Simulation summary

With HSE03, we obtain for NaCl-type cuprous bromide a calculated lowest direct bandgap of 3.411 eV. As measured, CuBr (cubic, F-43m) has a band gap of 2.94 eV (300 K, direct). With DFT-PBEsol, we obtain for δ-HAlO2 (Pmn21) a cell volume per atom of 7.0 Å³/atom. In experiments on it, the volume is 7.05 Å³/atom (diffraction). Calculations on SiO2 (silicon dioxide) (C2) (ε_biax = -0.75% in the (001) plane) with DFT-PBE (remark: doubtful) yield a direction-averaged hole mass m_h (harmonic mean) of 4.746 m_e. Calculations on NaInO2 (sodium indate) (R-3m) (ε_biax = +2.4% in the (0001) plane) with HSE06@PBE yield a calculated band gap of 3.06 eV. Experimentally, unstrained NaInO2 (R-3m) has a band gap of 3.9 eV (powder). With DFT (r2SCAN), we obtain for BaTiO3 (BTO) (I4/m) a length of lattice vector a of 12.60 Å, a unit-cell edge length c of 3.847 Å, a crystal density of 5.073 g/cm^3 and an average nearest-neighbour interatomic distance of 1.977 Å. When BaTiO3 (P4mm) is measured, the density is 6.02 g/cm³ (300 K). Calculations on wurtzite gallium(III) arsenide with DFT-PBE yield a length of lattice vector a of 4.050 Å, a unit-cell edge length c of 6.674 Å, a crystal density of 5.068 g/cm^3 and an average nearest-neighbour interatomic distance of 2.484 Å. As measured, GaAs (P63mc) has a = 3.989, c = 6.564 Å (powder). As measured, GaAs (F-43m) has a density of 5.3 g/cm³ (298 K). Calculations on Mn3O4 (trimanganese tetraoxide) (Fd-3m) (pressure: 8 GPa) with DFT-PBEsol yield a length of lattice vector a of 8.081 Å, a crystal density of 5.760 g/cm^3, an average nearest-neighbour interatomic distance of 1.920 Å and an average distance from the Mn site to the atoms in its nearest-neighbour shell of 1.926 Å. Experiment gives Mn3O4 (hausmannite, I41/amd) at ambient pressure a density of 4.7 g/cm³ (printed as specific gravity). With DFT-PBEsol, we obtain for CsAgO (I4/mmm) an electron effective mass of 0.39 m_e. With DFT-PBE, we obtain for Cu4Mn (R-3m) (pressure: 4.5 GPa) a length of lattice vector a of 2.538 Å, a unit-cell edge length c of 31.44 Å, a crystal density of 8.778 g/cm^3, an average nearest-neighbour interatomic distance of 2.538 Å and an average distance from the Cu site to its 12 nearest neighbors of 2.546 Å. Calculations on TaNb2SbO10 (Pm) with DFT (r2SCAN) yield a cell volume per atom of 13.8 Å³/atom. With PBE+D3, we obtain for Hg3Bi2S2Cl8 (C2/m) a calculated lowest direct bandgap of 3.050 eV. Experimentally, Hg3Bi2S2Cl8 (C2/m) has a band gap of 3.26 eV (optical measurement). With DFT-PBE, we obtain for HfNiGeSi (Pm) (ε_biax = +2.4% in the (001) plane) a DOS within ~0.2 eV of E_F of 0.550 states/eV per atom and an average in-plane stress (tensile positive) of 3.143 GPa.